Simulation summary

Measurements on V3S4 (C2/m) find a volume of 15.62 Å³/atom (diffraction). At the r²SCAN level, monoclinic V3S4 (C2/m, monoclinic) shows a volume of 16 Å³ per atom. At the r²SCAN level, a (110)-oriented surface of cubic ScPtNiSn (F-43m, cubic) (t_film = 6.8 Å) shows a surface energy of 1.2 J/m². At the LAK level, a neutral titanium-site vacancy (next to 6 Al, 2 Cu and 4 Ti) in orthorhombic Ti6CuAl5 (Cmmm, orthorhombic) (36-atom supercell, referenced to the pure elements) (remark: doubtful: it includes the strain energy of another functional's geometry) shows a defect formation energy of 2.0 eV. At the r²SCAN level, a bismuth-for-sulfur substitution in monoclinic Ag2HgSnS2Te2 (C2, monoclinic) (1-in-8 replacement) shows a substitution energy of 1.4 eV. At the r²SCAN level, cubic TaRu2Fe (Fm-3m, cubic) (remark: doubtful: two programs disagree under PBEsol) shows a density of states within about 0.4 eV of the Fermi level of 0.401 states/eV per atom. According to r²SCAN, an aluminum-for-tin substitution in tetragonal Pd9CuSn2 (P4/mmm, tetragonal) (1-in-4 replacement) has a lattice constant a of 3.977 Å, a lattice constant c of 11.51 Å, a mean distance from the doped site to its 12 nearest neighbours of 2.766 Å and a change in volume per atom of -1.596 %. At the r²SCAN level, a neutral silver-site vacancy in tetragonal Mo5Ag2 (I4/mmm, tetragonal) (35 atoms per supercell) shows a density of states within about 0.4 eV of the Fermi level of 0.685 states/eV per atom. According to r²SCAN, a selenium-for-phosphorus substitution (site 2 of 4) in monoclinic In4GaP4Sb (Cm, monoclinic) (1-in-12 replacement) has a substitution energy of 0.3 eV. According to r²SCAN, a phosphorus-for-magnesium substitution (site 1 of 2) in β-MgMoO4 (P doping level: 12.5%) has a calculated gap between filled and empty levels of 0.677 eV. At the OFR2 level, Zr substituting for Hf in Ca2HfO4 (Pbam) (1 in 4) shows a calculated widest gap near the Fermi level of 3.896 eV and a calculated gap between filled and empty levels of 3.896 eV. At the GGA-PBEsol level, neutral interstitial boron in hexagonal LaTiGe3 (P6_3/mmc, hexagonal) (30-atom supercell, referenced to the pure elements) shows a defect formation energy of 2.5 eV. According to MACE-MPA-0 (machine-learned potential), a (100)-oriented surface of orthorhombic BaEu2NiO5 (Immm, orthorhombic) (t_film = 7.5 Å) has a surface energy of 1.1 J/m². At the HSE level, a neutral aluminum-site vacancy in tetragonal AgAlSiTe4 (I-4, tetragonal) (35 atoms per supercell) (remark: doubtful: a missing or small moment may come from starting with too little spin, or none) shows a calculated widest gap near the Fermi level of 0.788 eV and a calculated gap between filled and empty levels of 0.000 eV. According to r²SCAN, a neutral antimony-on-sulfur antisite defect in cubic Pd3Sb2S2 (I2_13, cubic) (28 atoms per supercell) has a density of states within about 0.4 eV of the Fermi level of 0.332 states/eV per atom. At the r²SCAN level, monoclinic La3LuTe2SeS (Pm, monoclinic) shows a volume of 29 Å³ per atom. According to rVV10, a 2D sheet of monoclinic W2Mo3S6Se4 (Cm, monoclinic) (1L) has an energy of formation of -0.7 eV per atom. According to GGA-PBEsol, a (110)-oriented surface of tetragonal Fe4Pt3Ni (P4/mmm, tetragonal) (t_film = 5.6 Å) has a work function of 5.1 eV. According to DFT-LDA, a (010)-oriented surface of monoclinic LiP (P2_1/c, monoclinic) (t_film = 12.3 Å) has a work function of 4.4 eV. In the lab, bulk ZnSe (cubic, F-43m) shows a band gap of 2.8 eV. At the HSE03 level, the (100) surface of ZnSe (Pmmn) (4.0 Å film) shows a calculated smallest direct gap of 3.274 eV. At the GGA-PBEsol level, a (100)-oriented surface of monoclinic Ga6PAs5 (C2, monoclinic) (t_film = 6.0 Å) shows an electron affinity of 4.9 eV. According to rev-vdW-DF2, a (100)-oriented surface of tetragonal LaCuIrGe2 (I-4m2, tetragonal) (t_film = 4.2 Å) (remark: doubtful: it includes the strain energy of another functional's geometry) has a surface energy of 1.2 J/m². According to r²SCAN, a (100)-oriented surface of tetragonal ThIrSi3 (I4mm, tetragonal) (t_film = 6.4 Å) has a work function of 4.1 eV. According to r²SCAN, hexagonal Ni7B3 (P6_3mc, hexagonal) has a density of states within about 0.4 eV of the Fermi level of 0.563 states/eV per atom. At the GGA-PBEsol level, tetragonal Hf5MoRu4 (P4/mmm, tetragonal) shows a bulk modulus of 204 GPa.